{"compound": "LaNi2P2", "space_group": "I4/mmm, No. 139", "system": "at 7.5 GPa", "method": "LDA", "cell volume per atom [A^3/atom]": 14.0, "lab value": "LaNi2P2 (I4/mmm) at ambient pressure: volume = 15.47 Å³/atom (diffraction)"}
{"compound": "Sr5MgS6", "space_group": "C2/m", "system": "-1.2% uniaxial strain along [010]", "method": "HSE", "a [angstrom]": 7.262, "unit-cell edge length b [angstrom]": 12.40, "unit-cell parameter c [angstrom]": 7.251, "density ρ [g/cm^3]": 3.528, "mean nearest-neighbour (NN) spacing [angstrom]": 2.862, "minimum first-shell distance around Mg [angstrom]": 2.797}